formula & space group & case & theory & result & observed \\
\hline
zinc-blende ZnS & - & start: HSE06 & G₀W₀@HSE06 & least direct gap by G0W0 from HSE06 3.99 eV; excess of the least direct gap over the band gap by G0W0 from HSE06 0.00 eV & band gap = 3.6 eV (sphalerite) \\
Lu2Zr4SnSb2 & I4/mmm & - & DFT-r2SCAN & magnetic moment 0.00 μB per atom & - \\
Tl2VF6 & I4/mmm & - & r2SCAN+U & volume 17.2 Å³ per atom & - \\
Li2CaSiSe4 & I-42m & - & r2SCAN+rVV10 & density 3.73 g/cm³; energy above competing phases 7 meV/atom; cohesive energy 3.96 eV/atom & - \\
NiMnF6 & R-3 & - & r2SCAN+U+rVV10 & density 4.27 g/cm³; energy above competing phases -87 meV/atom & - \\
WO3 & Pm-3m & - & DFT-PBE & volume 14.0 Å³ per atom & WO3 (P21/c): volume = 13.22 Å³/atom (diffraction) \\
KZn(BH4)3 & R3 & - & DFT-r2SCAN & Bader charge of H -0.61 e & - \\
Pb2ZnF6 & P2_1/c & - & DFT-r2SCAN & volume 13.9 Å³ per atom & - \\
TlHg4F5 & Cm & - & DFT-PBE & formation energy -1.27 eV per atom & - \\
NaSr4N2I3 & R3m & - & HSE06 under pressure (with r2SCAN's cells and pressures) & HSE06 gap's slope with the logarithm of the volume -4.50 eV & - \\
Na5Te3 & I4/m & - & DFT-HSE06 & computed least direct gap 0.33 eV & - \\
K4SeBr2 & R-3m & - & r2SCAN+rVV10 & computed band gap 2.75 eV & - \\